DFT results

formula, symmetry, case, experimental value, method, remark, result
YMn2Sb2, P-3m1, -, -, PBE, -, electronic density of states near the Fermi level (within about 0.2 eV) 0.631 states/eV per atom; maximum local spin moment 3.350 μB
Ti2VS4Se2, -, sheet, -, LDA, -, electronic density of states near the Fermi level (within about 0.2 eV) 0.575 states/eV per atom; spin polarisation near the Fermi level 24.44 %; maximum local spin moment 0.359 μB
Ti₂NbTa₂C₅, R3m, P = 4.5 GPa, -, PBEsol, -, electronic density of states near the Fermi level (within about 0.2 eV) 0.299 states/eV per atom
Ag3Au2InSn2, Pm, -2.4% uniaxial strain along [001], -, r2SCAN, -, electronic density of states near the Fermi level (within about 0.2 eV) 0.295 states/eV per atom; strain energy per atom 0.508 meV/atom; stress along the uniaxial loading direction (positive for tension) -0.438 GPa
Ga₄N₃As, Pmm2, -, -, LDA, -, electronic density of states near the Fermi level (within about 0.2 eV) 0.088 states/eV per atom
WC-type TaN, -, -, -, PBE, -, electronic density of states near the Fermi level (within about 0.2 eV) 0.035 states/eV per atom
TiGe, Fm-3m, -, -, LDA, -, electronic density of states near the Fermi level (within about 0.2 eV) 0.310 states/eV per atom; mean carrier speed at the Fermi energy 3.645 10⁵ m/s; G_VRH 34.07 GPa; VRH Young's modulus 93.96 GPa; C11 299.9 GPa; C12 43.93 GPa
CoNiTaSi, P4mm, -, -, LDA, -, electronic density of states near the Fermi level (within about 0.2 eV) 0.672 states/eV per atom; mean carrier speed at the Fermi energy 2.484 10⁵ m/s
NiAs-type CrSe, P6₃/mmc, under +3.6% shear between [11̄00] and [0001], "unstrained CrSe (P63/mmc): ordered moment = 2.9 μB (powder, for Cr, in the basal plane, neutron diffraction)", PBEsol, not the ground state, electronic density of states near the Fermi level (within about 0.2 eV) 0.492 states/eV per atom; spin polarisation near the Fermi level 43.77 %; maximum local spin moment 3.907 μB
Li₂AuSb, F4̄3m, -, -, r2SCAN, -, electronic density of states near the Fermi level (within about 0.2 eV) 0.051 states/eV per atom
LaIrSi₃, I4mm, -, -, RPBE, -, electronic density of states near the Fermi level (within about 0.2 eV) 0.335 states/eV per atom
GeSi₃C₃Sn, P3m1, P = 1.5 GPa, -, LDA (VWN), -, electronic density of states near the Fermi level (within about 0.2 eV) 0.225 states/eV per atom